{"compound": "ZnBe2Se3", "space_group": "Fdd2", "method": "r2SCAN+rVV10", "ΔH_f [eV atom⁻¹]": -0.89}
{"compound": "(0 0 1) NbSeOF7 surface", "space_group": "No. 62", "method": "r2SCAN+rVV10", "γ_surf [J m-2]": 0.19}
{"compound": "Nb36IrSi23", "space_group": "No. 25", "method": "r2SCAN", "shear modulus [GPa]": 120, "elastic modulus [GPa]": 301}
{"compound": "Mg8Mn3O11", "space_group": "No. 166", "method": "HSE06", "calculated E_g [eV]": 4.13}
{"compound": "Ni6Zn3In", "space_group": "No. 11", "method": "PBEsol", "average surface energy of the equilibrium crystal shape [J m-2]": 1.74, "percentage area of the main crystallographic form in the equilibrium habit [%]": 32, "flatness of the crystal's equilibrium form": 1.05, "elongation of the Wulff shape": 1, "sphericity of the Wulff shape": 0.93, "formation energy ΔE_f for a 5 nm crystallite [eV atom⁻¹]": -0.014}
{"compound": "AgAsS", "space_group": "Pnma", "method": "QSGW", "minimum direct band gap (QSGW) [eV]": 1.08}
{"compound": "CePd2Zn9", "space_group": "I41/amd", "method": "r2SCAN", "ΔH_f [eV atom⁻¹]": -0.40}
{"compound": "(1 0 0) Sc5ZrN4 surface", "space_group": "No. 12", "system": "sites: 1", "method": "RPA, on RPBE's structures", "O adsorption energy (RPA) [eV]": -4.19}
{"compound": "Tl3DySe3", "space_group": "No. 11", "method": "r2SCAN", "remark": "4f moments left out", "net magnetic moment μ [μB per atom]": 0.00}
{"compound": "(1 1 3) BaAg6Sn2 surface", "space_group": "No. 123", "method": "r2SCAN+rVV10", "γ_surf [J m-2]": 0.95}
{"compound": "florenskyite (TiFeP)", "method": "r2SCAN", "ρ [g cm⁻³]": 5.93, "energy relative to the most stable decomposition products [meV/atom]": 16, "atomization energy per atom [eV atom⁻¹]": 5.23, "total DOS at the Fermi energy [per eV per atom]": 0.57}
{"compound": "Ac3InSe6", "space_group": "Cmc21", "method": "r2SCAN+rVV10", "volume per atom [Å3/atom]": 32.7}
{"compound": "Sc3SiS2", "space_group": "C2/m", "method": "r2SCAN", "bulk modulus K [GPa]": 93}
{"compound": "LaTiTaO6", "space_group": "No. 33", "system": "start: r²SCAN", "method": "G₀W₀@r2SCAN", "smallest direct energy gap from single-shot GW with r²SCAN orbitals and eigenvalues [eV]": 4.89, "direct QP gap minus fundamental QP gap (G_0W_0 from r2SCAN) [eV]": 0.00}
{"compound": "BaNd2S4", "space_group": "No. 122", "method": "HSE06", "remark": "4f levels left out", "calculated minimum direct band gap [eV]": 2.92, "calculated band gap including spin-orbit coupling [eV]": 2.75}
{"compound": "Sb3AsS6", "space_group": "No. 26", "system": "start: r²SCAN", "method": "G₀W₀@r2SCAN", "smallest direct energy gap from single-shot GW with r²SCAN orbitals and eigenvalues [eV]": 1.52, "direct QP gap minus fundamental QP gap (G_0W_0 from r2SCAN) [eV]": 0.03}
{"compound": "Ti5Mo", "space_group": "No. 2", "method": "r2SCAN", "net magnetic moment μ [μB per atom]": 0.00}
{"compound": "NaYHgS3", "space_group": "Cmcm", "system": "(130) surface", "method": "r2SCAN+rVV10", "remark": "the crystal distorts in a learned potential", "semilocal ionization energy [eV]": 5.27, "electron affinity E_ea calculated with a semilocal XC functional [eV]": 3.39}
{"compound": "Ni3IrSi4", "space_group": "P21/m", "system": "(210) surface, no spin", "method": "RPBE", "work function φ [eV]": 4.90}
{"compound": "PtC8S4F12", "space_group": "P21/c", "method": "r2SCAN+D4", "volume per atom [Å3/atom]": 14.5, "experiment": "volume 14.85 Å³/atom (150 K, diffraction)"}
{"compound": "Sb3AsTe3", "space_group": "No. 166", "method": "r2SCAN+D4", "shear modulus [GPa]": 20, "elastic modulus [GPa]": 51}
{"compound": "(1 1 0) AgHg2AlTe4 surface", "space_group": "No. 121", "system": "against: water", "method": "band alignment (HSE06, as a correction to r2SCAN+rVV10)", "energy difference E_C − E(H⁺/H₂) at pH 7 (HSE06, vacuum scale) [eV]": -0.51, "E(O₂/H₂O) − E_V (HSE06, pH 7) [eV]": 0.25, "min(HER margin, OER margin) at pH = 7 from HSE06 [eV]": -0.51}
{"compound": "BaTaO2N", "space_group": "No. 123", "method": "r2SCAN+rVV10", "bulk modulus K [GPa]": 209}
{"compound": "α-Al2O3", "space_group": "No. 167", "system": "nickel at the aluminum position", "method": "the study of a defect (r2SCAN, along one configuration coordinate)", "FWHM of the defect emission band at 300 K [eV]": 0.79, "Huang-Rhys factor of the defect": 13.9}